DFT results

Be4TeS7 in F-43m
functional: MACE-MPA-0 (machine-learned potential)
longitudinal speed of sound in a polycrystal: 5.394 km/s
transverse speed of sound in a polycrystal: 2.922 km/s
elastic Debye temperature: 356.6 K

Ni2MgGe in Fm-3m
functional: MACE-MPA-0 (machine-learned potential)
longitudinal speed of sound in a polycrystal: 4.915 km/s
transverse speed of sound in a polycrystal: 2.155 km/s
elastic Debye temperature: 307.9 K

W in No. 229
functional: GFN1-xTB (tight binding)
longitudinal speed of sound in a polycrystal: 5.152 km/s
transverse speed of sound in a polycrystal: 2.820 km/s
elastic Debye temperature: 363.5 K
lab value: longitudinal speed of sound 5.41 km/s (bulk (plate) velocity, drawn), transverse speed of sound 2890 m/s (298 K, annealed), Debye temperature 310 K (bcc, 298 K)

fcc Pt
functional: PET-OMAD-S (machine-learned potential)
longitudinal speed of sound in a polycrystal: 3.828 km/s
transverse speed of sound in a polycrystal: 1.355 km/s
elastic Debye temperature: 185.9 K
lab value: longitudinal speed of sound 3.96 km/s (298 K), transverse speed of sound 1.73 km/s (293 K), Debye temperature 226 K (from elastic constants, from elastic moduli)

Al₆P₂AsSb₃ in No. 25
functional: DFT-PBEsol
longitudinal speed of sound in a polycrystal: 5.503 km/s
transverse speed of sound in a polycrystal: 3.057 km/s
elastic Debye temperature: 347.0 K

LiPb in No. 123
functional: DFT-PBEsol
longitudinal speed of sound in a polycrystal: 2.609 km/s
transverse speed of sound in a polycrystal: 1.339 km/s
elastic Debye temperature: 160.2 K

K2HfCl6 in Fm-3m
functional: PET-OMat-S+D3(BJ) (machine-learned potential)
longitudinal speed of sound in a polycrystal: 2.866 km/s
transverse speed of sound in a polycrystal: 1.553 km/s
elastic Debye temperature: 171.1 K

TiRuTe in No. 216
functional: MACE-MPA-0 (machine-learned potential)
longitudinal speed of sound in a polycrystal: 5.537 km/s
transverse speed of sound in a polycrystal: 2.536 km/s
elastic Debye temperature: 316.0 K

spinel CdGa2O4 in Fd-3m
functional: SevenNet-0+D3(BJ) (machine-learned potential)
longitudinal speed of sound in a polycrystal: 6.042 km/s
transverse speed of sound in a polycrystal: 2.743 km/s
elastic Debye temperature: 405.1 K

zinc-blende GaSb, in the AlSb lattice
functional: PET-MAD-S 1.6 (machine-learned potential)
longitudinal speed of sound in a polycrystal: 3.874 km/s
transverse speed of sound in a polycrystal: 2.281 km/s
elastic Debye temperature: 243.4 K
lab value: unstrained GaSb (F-43m): longitudinal speed of sound 4.26 km/s (298 K), transverse speed of sound 2.52 km/s; unstrained GaSb (zincblende, F-43m): Debye temperature 266 K (300 K)

pyrite-type RuTe₂
functional: PET-OMat-S (machine-learned potential)
longitudinal speed of sound in a polycrystal: 4.920 km/s
transverse speed of sound in a polycrystal: 2.927 km/s
elastic Debye temperature: 342.2 K

KBr in No. 225, in the KI lattice
functional: SevenNet-0+D3(BJ) (machine-learned potential)
longitudinal speed of sound in a polycrystal: 1.908 km/s
transverse speed of sound in a polycrystal: 0.967 km/s
elastic Debye temperature: 91.93 K
lab value: unstrained KBr (NaCl structure, Fm-3m): longitudinal speed of sound 3.032 km/s (polycrystal, derived from elastic constants and density, VRH average); unstrained KBr (rock salt, Fm-3m): transverse speed of sound 1.696 km/s (single crystal, 300 K, Hill average of single-crystal constants, ultrasonic pulse), Debye temperature 177 K

Sc₃GaN in No. 221
functional: MACE-MPA-0 (machine-learned potential)
longitudinal speed of sound in a polycrystal: 7.365 km/s
transverse speed of sound in a polycrystal: 4.554 km/s
elastic Debye temperature: 583.6 K

RbSnI₃ in No. 221
functional: PBE+SOC
longitudinal speed of sound in a polycrystal: 2.457 km/s
transverse speed of sound in a polycrystal: 1.304 km/s
elastic Debye temperature: 118.1 K

CrZrN₂ in No. 123
functional: DFT (r2SCAN)
longitudinal speed of sound in a polycrystal: 8.242 km/s
transverse speed of sound in a polycrystal: 4.873 km/s
elastic Debye temperature: 724.5 K

cubic CdS in No. 216
functional: PET-OMat-S (machine-learned potential)
longitudinal speed of sound in a polycrystal: 4.123 km/s
transverse speed of sound in a polycrystal: 2.000 km/s
elastic Debye temperature: 225.4 K
lab value: CdS (hexagonal, class 6mm, P63mc): transverse speed of sound 1800 m/s (piezoelectrically stiffened shear mode v4D); CdS (wurtzite, P63mc): longitudinal speed of sound 4.24 km/s, Debye temperature 215 K (calorimetric, low-temperature limit)

YIn3N4 in Pm-3m
functional: DFT (LDA)
longitudinal speed of sound in a polycrystal: 6.409 km/s
transverse speed of sound in a polycrystal: 3.736 km/s
elastic Debye temperature: 526.2 K

TaFe₂ in No. 227
functional: MACE-MPA-0 (machine-learned potential)
longitudinal speed of sound in a polycrystal: 4.776 km/s
transverse speed of sound in a polycrystal: 2.239 km/s
elastic Debye temperature: 317.4 K

SiSn in No. 225
functional: DFT-PBEsol
longitudinal speed of sound in a polycrystal: 4.345 km/s
transverse speed of sound in a polycrystal: 2.040 km/s
elastic Debye temperature: 245.1 K

AgS in No. 216
functional: PET-MAD-S 1.6 (machine-learned potential)
longitudinal speed of sound in a polycrystal: 3.891 km/s
transverse speed of sound in a polycrystal: 1.161 km/s
elastic Debye temperature: 139.4 K

Hg₄Te₃Se in No. 215, in the Cd₄Te₃Se lattice
functional: DFT (LDA)
remark: doubtful: the k-mesh, or the interpolation on it, may be too coarse
longitudinal speed of sound in a polycrystal: 2.873 km/s
transverse speed of sound in a polycrystal: 1.134 km/s
elastic Debye temperature: 121.0 K

Ti4CN3 in Pm-3m
functional: PET-OMat-S (machine-learned potential)
longitudinal speed of sound in a polycrystal: 9.751 km/s
transverse speed of sound in a polycrystal: 5.774 km/s
elastic Debye temperature: 891.4 K

Mo₃Pd in No. 221, in the Mo₃Ni lattice
functional: MACE-MPA-0 (machine-learned potential)
longitudinal speed of sound in a polycrystal: 6.265 km/s
transverse speed of sound in a polycrystal: 2.583 km/s
elastic Debye temperature: 357.4 K

VFe2Al in Fm-3m
functional: DFT-PBEsol
longitudinal speed of sound in a polycrystal: 7.887 km/s
transverse speed of sound in a polycrystal: 4.595 km/s
elastic Debye temperature: 678.0 K